Computed values

Q: What does HSE06 give for Pd(IO3)2 (Pbca)?
A: The lattice constant a is 6.231 angstrom, the lattice parameter b is 6.407 angstrom and the lattice parameter c is 14.753 angstrom.
In experiments on it, a = 5.839, b = 6.037, c = 15.071 Å (293 K, diffraction, on the paper's own axes).

Q: What does r²SCAN give for MgS (F-43m)?
A: The lattice constant a is 5.654 angstrom.
Experimentally, it has a = 5.62 Å (zincblende).

Task: estimate the PBEsol result for wurtz-stannite MgCu2SiS4.
Answer: lattice constant a 7.527 angstrom, lattice parameter b 6.349 angstrom and lattice parameter c 6.133 angstrom
Experimentally, MgCu2SiS4 (Pmn21) has a = 7.563, b = 6.448, c = 6.179 Å (single crystal, single-crystal X-ray diffraction, on the paper's own axes).

Task: estimate the PBEsol result for K2AgVS4 (Fddd).
Answer: lattice constant a 5.687 angstrom, lattice parameter b 12.838 angstrom and lattice parameter c 22.057 angstrom
When K2AgVS4 (Fddd) is measured, a = 5.807, b = 12.939, c = 22.296 Å (diffraction, on the paper's own axes).

Task: estimate the optB86b-vdW result for BiPdEr (F-43m, #216).
Answer: lattice constant a 6.630 angstrom
In the lab, it shows a = 6.595 Å (300 K, powder X-ray diffraction).

Task: estimate the vdW-DF3-opt2 result for L21 InZrPd2.
Answer: lattice constant a 6.573 angstrom
Measurements on InZrPd2 (Fm-3m) find a = 6.553 Å (polycrystal, powder X-ray diffraction).

Task: estimate the LDA result for rock-salt BaO.
Answer: lattice constant a 5.434 angstrom
In the lab, BaO (Fm-3m) shows a = 5.53 Å (rock salt).

Task: estimate the revPBE+D3 result for monoclinic NiP2 (remark: D3 may have made this false).
Answer: lattice constant a 6.131 angstrom, lattice parameter b 5.564 angstrom, lattice parameter c 5.569 angstrom and lattice parameter β 120.18 degrees
In the lab, it shows a = 6.374, b = 5.616, c = 5.629 Å (single crystal, 100 K, single-crystal X-ray diffraction, on the paper's own axes).

Task: estimate the PBEsol result for α-BeSO4.
Answer: lattice constant a 4.537 angstrom and lattice parameter c 6.927 angstrom
When it is measured, a = 4.49, c = 6.9 Å (diffraction).

Q: What does revPBE+D3 give for Ga2Na2GeS6 (Fdd2, #43)?
A: The lattice constant a is 12.565 angstrom, the lattice parameter b is 22.222 angstrom and the lattice parameter c is 7.127 angstrom.
In the lab, it shows a = 12.405, b = 22.73, c = 7.274 Å (single crystal, 293 K, single-crystal X-ray diffraction, on the paper's own axes).

Q: What does HSE06 give for WNiO4 (P2/c, #13)?
A: The lattice constant a is 4.612 angstrom, the lattice parameter b is 5.673 angstrom, the lattice parameter c is 4.902 angstrom and the lattice parameter β is 90.00 degrees.
When it is measured, a = 4.599, b = 5.664, c = 4.91 Å (powder X-ray diffraction, on the paper's own axes).

Q: What does PBE give for CuSiO3·H2O dioptase?
A: The lattice constant a is 14.767 angstrom and the lattice parameter c is 7.849 angstrom.
In experiments on CuSiO3·H2O (R-3), a = 14.61, c = 7.8 Å (dioptase (phenacite type)).